| Compound | Space group | Case | Functional | Remark | Result | experiment |
|---|---|---|---|---|---|---|
| La4FeAg2 | C2/m | at 6 GPa | HSEsol+SOC | - | average volume per atom 23 Å³/atom | - |
| Cs2TlAlCl6 | Fm-3m | -1.5% biaxial strain in the (111) plane | GGA-PBEsol | doubtful | effective mass of electrons 0.40 m₀ | - |
| chalcopyrite CuAlSe2 | - | +0.5% uniaxial strain along [001] | HSE | - | unit-cell edge length a 5.619 angstrom; unit cell dimension c 11.09 angstrom; calculated density 4.714 g/cm³; average nearest-neighbor distance 2.411 angstrom; shortest center-to-vertex distance in the Cu coordination polyhedron 2.445 angstrom; maximum distance from Cu to its first-shell neighbors 2.445 angstrom | unstrained CuAlSe2 (chalcopyrite, I-42d): a = 5.606, c = 10.901 Å, density 4.7 g/cm³ |
| SnO2 | Fd-3m | - | HSE | - | formation energy -1.5 eV per atom | SnO2 (tetragonal, P42/mnm): formation enthalpy -577.6 kJ/mol (298.15 K) |
| La5Y3Sb8 | R-3m | - | GGA-PBEsol | - | average volume per atom 32 Å³/atom | - |
| NaReF6 | Fm-3m | - | PBEsol+SOC | - | max. atomic spin moment ms 1.439 μ_B; maximum absolute site-resolved orbital moment m_orb 0.694 μ_B | - |
| MnPd3Cu4 | Immm | - | GGA-PBEsol | - | DOS near EF (about ±0.2 eV) 0.326 states/eV per atom; spin polarization around the Fermi energy -22.88 %; max. atomic spin moment ms 3.784 μ_B | - |
| Ag7Cu | R-3m | - | MEAM (force field) | - | average volume per atom 16 Å³/atom | - |
| InSnBi | Pnma | +0.5% biaxial strain in the (010) plane | r²SCAN | - | maximum distance from Bi to its first-shell neighbors 3.923 angstrom | - |
| Co2BiSbO6 | R-3 | spins ferromagnetic | HSE | - | max. atomic spin moment ms 2.692 μ_B | - |
| HfTaNbWC4 | Cm | -1% uniaxial strain along [001] | r²SCAN | - | average volume per atom 11 Å³/atom | - |
| fcc Ni | - | - | WC | - | average volume per atom 10 Å³/atom | volume 10.94 Å³/atom (293 K, diffraction) |
| Nb2S9 | C2/c | - | r²SCAN+D3(BJ) | - | average volume per atom 22 Å³/atom | - |
| KLaIn2Cl6 | R3 | - | AM05 | - | calculated Eg (direct) 3.380 eV | - |
| MgGaSiN3 | Cc | -1% biaxial strain in the (001) plane | SevenNet-l3i5 (machine-learned potential) | - | average volume per atom 11 Å³/atom | - |
| MgP2 | Cmce | - | HSE | - | calculated Eg (direct) 1.366 eV | - |
| ZrCu2Sn | P6_3/mmc | - | SCAN | - | DOS near EF (about ±0.2 eV) 0.199 states/eV per atom | - |
| Sn3Pb4Si3 | Imm2 | - | PET-OMAD-S (machine-learned potential) | - | average volume per atom 32 Å³/atom | - |
| Sn3Ge5Se8 | P1 | - | r²SCAN | doubtful: it includes the strain energy of another functional's geometry | energy measured from that of the Cm ordering with an unlike-pair fraction of 75% -1.891 meV/atom | - |
| Mg4Ta2O9 | P3 | - | LDA | - | DOS near EF (about ±0.4 eV) 0.382 states/eV per atom | - |
| YSiGe | P63/mmc | - | r²SCAN | - | DOS near EF (about ±0.4 eV) 0.507 states/eV per atom; energy per atom referenced to the P6/mmm atomic arrangement 6.114 meV/atom | - |
| LiCdSeH | R-3m | - | PBEsol+D3(BJ) | - | average volume per atom 17 Å³/atom | - |
| Ti2VRuN4 | P-6m2 | - | r²SCAN+D3(BJ)-ATM | - | DOS near EF (about ±0.2 eV) 0.307 states/eV per atom | - |
| C6H6F8O6 | C2/c | at 4 GPa | rVV10 | - | maximum distance from C to its first-shell neighbors 1.381 angstrom; relative change in volume ΔV/V0 -14.49 % | - |